DFT results

Task: estimate the PBEsol result for orthorhombic CGeO₈SiSn (space group Imm2).
Answer: cell volume per atom 12 Å³/atom

Q: What does PBE+D3 give for monoclinic Ge₂O₈SiSn (space group P2)?
A: The cell volume per atom is 10 Å³/atom.

Q: What does LDA give for hexagonal H₃LaO₃ (space group P6₃/m)?
A: The cell volume per atom is 9 Å³/atom.

Q: What does LDA give for BiSb3SeS2Te3 (space group Cm)?
A: The cell volume per atom is 28 Å³/atom.

Q: What does WC give for La3VO6 (space group P-62m)?
A: The cell volume per atom is 20 Å³/atom.

Q: What does PET-OMAD-S (machine-learned potential) give for orthorhombic VW (space group Cmmm)?
A: The cell volume per atom is 14 Å³/atom.

Task: estimate the PBEsol result for In3AlO6 (space group R3).
Answer: cell volume per atom 12 Å³/atom

Task: estimate the SevenNet-0+D3(BJ) (machine-learned potential) result for orthorhombic Sb₂Se₃ (space group Pnma).
Answer: cell volume per atom 26 Å³/atom
In experiments on Sb2Se3 (Pnma), the volume is 26.92 Å³/atom (diffraction).